Computed values

[hybrid DFT (HSE06)] FePt2Mn6 (C2/m) (remark: not the ground state): net magnetic moment μ = 3.16 μ_B/atom
[DFT (r2SCAN)] Sc2SbPO6 (R3m): atomic volume = 14.6 Å³/atom
[DFT (r2SCAN)] CuFeTa2 (P4/mmm): enthalpy of formation = 0.08 eV per atom
[PBEsol+DMFT] NbPdSi (Pnma), +2% uniaxial strain along [100]: maximum PM-phase persistent d-shell moment = 0.106 μ_B, highest instantaneous on-site magnetic moment of the d electrons = 1.741 μ_B, quasiparticle mass enhancement = 1.100
[rVV10] C2Cl6Zn (P21/c), at a pressure of 2 GPa: electron band mass = 1.17 mₑ
[hybrid DFT (HSE06)] thortveitite (Sc2Si2O7) (C2/m), at 10 GPa: computed band gap = 6.62 eV
[PET-OMat-S (machine-learned potential)] AlMn (Pm-3m) (remark: doubtful: the cell is unstable against strain in DFT): elastic stiffness c11 = 149.1 GPa, elastic stiffness c12 = 149.4 GPa, elastic stiffness c44 = 118.5 GPa
[DFT (r2SCAN)] AgAs2K5 (R-3m), cell parameters taken from Rb5AgAs2 (remark: doubtful): direction-averaged hole mass mh (harmonic mean) = 1.193 mₑ
[PET-OMat-S (machine-learned potential)] AlReV2 (P42/mmc): lowest q = 0 optical phonon frequency ν_opt (minus sign if imaginary) = 124.2 cm^-1
[DFT (r2SCAN)] BeMg3S2Te2 (R3m): static dielectric constant κ = 7.5
[MACE-MPA-0 (machine-learned potential)] CuNi3Ru4 (P2/m): lowest q = 0 optical phonon frequency ν_opt (minus sign if imaginary) = 80.67 cm^-1
[vdW-DF-cx] InSbSn (F-43m): enthalpy of formation = 0.18 eV per atom
[optB86b-vdW] CTi3 (Cmcm) (remark: doubtful: it includes the strain energy of another functional's geometry): enthalpy of formation = -0.41 eV per atom
[DFT (r2SCAN)] Sr2Ca2AsBiO (I4mm): enthalpy of formation = -1.88 eV per atom
[PET-MAD-S 1.6 (machine-learned potential)] perovskite BiInO3 (Pna21), +1.5% isotropic strain within the (100) plane: strain energy per atom = 2.521 meV/atom, average in-plane normal stress (+ tensile, − compressive) = 1.860 GPa
[DFT (r2SCAN)] LaSb (P4/mmm): atomic volume = 31.3 Å³/atom; vs measured: LaSb (Fm-3m): volume = 33.93 Å³/atom (diffraction)
[DFT (PBEsol)] FeCo3N (Pm-3m), -1.2% uniaxial strain along [110]: atomic volume = 10.0 Å³/atom
[DFT (r2SCAN)] Hf5Si3 (P63/mcm), cell parameters taken from Ti5Si3: density of states N(E) averaged over approximately EF ± 0.4 eV = 0.369 states/eV per atom
[mBEEF] Cd7Se3Te4 (R3m): electron band mass = 0.10 mₑ
[DFT (PBEsol)] Ag4InSn2Sb (Pmm2): Debye temperature from elastic wave velocities = 142.4 K
[optPBE-vdW] Co5Ni2 (I4/mmm), at a pressure of 2 GPa: computed band gap = 0.00 eV
[DFT (PBEsol)] MgPbSn2Te4 (Pmm2): atomic volume = 30.6 Å³/atom
[DFT (PBEsol)] BiCu3In2 (Amm2): atomic volume = 19.0 Å³/atom
[PET-OMAD-S (machine-learned potential)] CN2Nb3W (Imm2): atomic volume = 11.6 Å³/atom
[DFT (r2SCAN)] CaAgTeBr (R-3m) (remark: doubtful: it includes the strain energy of another functional's geometry): enthalpy of formation = -1.40 eV per atom
[PET-OMat-S (machine-learned potential)] Al2As3Ga4P3 (Pm), +1.2% [100] uniaxial strain: atomic volume = 22.4 Å³/atom
[WC] Cu3S4Sb (P-43m), -2% isotropic strain within the (110) plane: density of states N(E) averaged over approximately EF ± 0.2 eV = 0.209 states/eV per atom
[DFT-LDA] Au3Pt5 (R-3m) (remark: doubtful): density of states N(E) averaged over approximately EF ± 0.2 eV = 0.842 states/eV per atom
[DFT (r2SCAN)] Ba4O9Ta2 (P63/m), -2.4% [1-100] uniaxial strain: strain energy per atom = 3.099 meV/atom, uniaxial tensile stress (negative in compression) = -2.377 GPa
[DFT (PBEsol)] CdCuLaPd (R3m): lowest q = 0 optical phonon frequency ν_opt (minus sign if imaginary) = 72.08 cm^-1
[DFT (PBEsol)] SnGe2Si13 (P-42m): lowest q = 0 optical phonon frequency ν_opt (minus sign if imaginary) = 79.09 cm^-1
[hybrid DFT (HSE06)] Cu3Ta (Fm-3m): density of states N(E) averaged over approximately EF ± 0.2 eV = 0.227 states/eV per atom, mean Fermi speed = 6.253 10⁵ m/s